First-principles data

## α-Sr3(PO4)2 (R-3m)
revTPSS results
calculated Eg (direct): 5.92 eV

## kesterite Cu2ZnSnS4
HSEsol results
calculated Eg (direct): 1.42 eV

## SrBi2Nb2O9 (Cmc21), on the r2SCAN structure
QSGW with the vertex results
calculated Eg (direct): 4.57 eV
measured: band gap 3.43 eV (powder, UV-visible absorption edge)

## inverse spinel NiFe2O4 (Imma)
HSE06+D3 results
remark: D3 may have made this false
calculated Eg (direct): 3.10 eV

## tetragonal LaOCl (P4/nmm), on the r2SCAN structure
DD-r2SCANH with spin-orbit coupling results
calculated Eg (direct): 6.67 eV

## orthorhombic perovskite LaGaO3, geometry optimized with r2SCAN
LC-ωPBE results
calculated Eg (direct): 10.97 eV
measured: band gap 4.4 eV

## Tl2Te3 (Cc), geometry: r2SCAN-rVV10
G₀W₀@r2SCAN results
calculated Eg (direct): 1.17 eV
measured: Tl2Te3 (C2/c): band gap 0.7 eV (single crystal, conductivity and Hall effect)

## NbF5 (C2/m)
vdW-DF2 results
calculated Eg (direct): 4.70 eV

## perovskite KCuF3 (I4/mcm)
revTPSS results
calculated Eg (direct): 0.71 eV

## scheelite-type PbWO4 (I41/a), on the r2SCAN structure
HISS results
calculated Eg (direct): 5.07 eV
measured: optical gap 4.2 eV (room-temperature reflectance maximum)

## orthorhombic SrPbO3 (Pnma)
HSE06 hybrid DFT results
calculated Eg (direct): 1.52 eV
measured: band gap 1.76 eV (optical)

## Sn2P2Se6 (P21/c), on the r2SCAN+rVV10 structure
G₀W₀@r2SCAN results
calculated Eg (direct): 2.12 eV
measured: band gap 1.73 eV (single crystal)

## La3CuGeSe7 (P63)
B3LYP results
calculated Eg (direct): 2.62 eV
measured: band gap 2.0 eV (hexagonal, approximate value)

## Ba2CuTeO6 (C2/m)
r2SCAN0 results
calculated Eg (direct): 5.01 eV

## 2H-WSe2 (P63/mmc)
HSE06 hybrid DFT results
calculated Eg (direct): 2.06 eV
measured: smallest direct gap 1.69 eV (as the energy of the A exciton, extrapolated to 0 K, by reflectance contrast spectroscopy, on a flake 20 nm thick)

## szomolnokite (FeSO4·H2O) (C2/c)
r2SCAN+rVV10 results
calculated Eg (direct): 1.33 eV